First-principles data

| crystal | space group | case | theory | remark | ω_max(Γ) [cm-1] | experimental value |
|---|---|---|---|---|---|---|
| rhombohedral Sb | R3̄m, #166 | biaxial ε∥ = -1%, (0001) plane | DFT (PBE) | without LO-TO splitting | 151 | unstrained Sb (rhombohedral beta-antimony, R-3m): highest zone-centre phonon = 150.1 cm⁻¹ (Raman microscopy) |
| ScGaN2 | R-3m | at 8 GPa | DFT (PBEsol) | without LO-TO splitting | 666 | - |
| hexagonal sodium niobium sulfide (NaNbS₂) | P6₃/mmc, #194 | - | DFT (PBEsol) | without LO-TO splitting | 419 | - |
| orthorhombic Ag-Mo compound AgMo | Cmme, #67 | - | EAM (force field) | without LO-TO splitting | 250 | - |
| cubic Li-Pt-Al compound LiPtAl₂ | Fm3̄m, #225 | - | DFT (LDA) | without LO-TO splitting | 432 | - |
| cubic BN | F4̄3m, #216 | - | DFT (PBE) | without LO-TO splitting | 1064 | highest zone-centre phonon = 1055 cm⁻¹ (zinc blende, UV Raman) |
| CdZnSeTe | P3m1 | - | PET-OMAD-S (machine-learned potential) | without LO-TO splitting | 183 | - |
| orthorhombic scandium yttrium aluminum nitride (ScY₂AlN₄) | Cmmm, #65 | in the unit cell of ScIn₂AlN₄ | PET-OMAD-S (machine-learned potential) | without LO-TO splitting | 770 | - |
| magnesium oxide (MgO) | - | biaxial ε∥ = +1%, (110) plane | DFT (PBEsol) | without LO-TO splitting | 386 | unstrained MgO (rocksalt, Fm-3m): highest zone-centre phonon = 396.5 cm⁻¹ (single crystal, 295 K, infrared reflectance) |
| indium phosphide (InP) | - | at p = 4 GPa | DFT (PBEsol) | without LO-TO splitting | 317 | InP (zincblende, F-43m) at ambient pressure: highest zone-centre phonon = 308.2 cm⁻¹ (4.2 K, quoted from earlier work) |
| LaBi3 | Pm-3m | - | DFT (PBEsol) | without LO-TO splitting | 103 | - |
| cubic tungsten platinum silicide (WPtSi) | F4̄3m, #216 | - | DFT (PBEsol) | without LO-TO splitting | 255 | - |
| TiNbCAs | P4/mmm | - | DFT (PBEsol) | without LO-TO splitting | 420 | - |
| Pt2Si | I4/mmm | - | DFT (PBEsol) | without LO-TO splitting | 341 | - |
| wurtzite AlN | P63mc | at 10 GPa | DFT (PBEsol) | without LO-TO splitting | 753 | AlN (F-43m): highest zone-centre phonon = 646 cm⁻¹ (film, infrared spectroscopic ellipsometry) |
| trigonal BeZn₂S₂Se | P3m1, #156 | - | PET-OMat-S (machine-learned potential) | without LO-TO splitting | 569 | - |
| hexagonal tantalum boride (TaB₂) | P6/mmm, #191 | in the unit cell of HfB₂ | PET-OMAD-S (machine-learned potential) | without LO-TO splitting | 724 | - |
| cubic Cr-Sn compound Cr₃Sn | Pm3̄n, #223 | - | PET-OMAD-S (machine-learned potential) | without LO-TO splitting | 308 | - |
| rock-salt TaC | - | - | DFT (PBEsol) | without LO-TO splitting | 563 | - |
| CaF2-type PtAl₂ | - | at p = 1.5 GPa | AM05 | without LO-TO splitting | 311 | - |
| Zr2Ag | I4/mmm | - | EAM (force field) | doubtful: it relaxed to a cell whose proportions differ from the given one's by over 8%; without LO-TO splitting | 179 | - |
| rhombohedral W-Ti compound W₄Ti | R3̄m, #166 | - | EAM (force field) | without LO-TO splitting | 303 | - |
| rhombohedral LiPF₆ | R3̄, #148 | - | PET-OMAD-S (machine-learned potential) | without LO-TO splitting | 803 | - |
| cubic Ti-Ta-Cu compound TiTaCu₂ | Fm3̄m, #225 | - | DFT (PBEsol) | without LO-TO splitting | 236 | - |